Formula & Space group & Functional & Cell volume per atom [Å3/atom] & experiment \\
\hline
LiAu4 & I4/m & PBEsol & 16.3 & - \\
Na3InAs2 & Ibam & r2SCAN+rVV10 & 25.0 & Na3InAs2 (P21/c): volume = 23.91 Å³/atom (diffraction) \\
Cu4InB6Se6 & R-3 & r2SCANh & 18.9 & - \\
ScGaN2 & P3m1 & r2SCAN+rVV10 & 11.6 & - \\
Ca4MgNi & F-43m & revTPSS & 30.1 & - \\
In2WN4 & Fd-3m & r2SCAN+rVV10 & 12.7 & - \\
Sc2AsSe & R-3m & r2SCAN+rVV10 & 20.3 & - \\
LiMg6B2 & P-6m2 & PBEsol & 17.5 & - \\
Zn2TiGeN4 & Pc & r2SCAN & 11.7 & - \\
Dy6MgSc2HfSe11S3 & P2/m & r2SCAN+rVV10 & 23.2 & - \\
CuIn5Te8 & I-4m2 & r2SCAN+rVV10 & 34.0 & - \\
Nb13Ge3 & Fm-3 & r2SCAN & 17.3 & - \\
Fe2Pd & Immm & r2SCAN & 13.2 & - \\
KNaMg2H2F4 & Immm & r2SCAN+rVV10 & 11.8 & - \\
BiNiO3 & Pnma & r2SCAN+U & 12.3 & - \\
(OF2)(SF6) & Cm & r2SCAN+rVV10 & 13.2 & - \\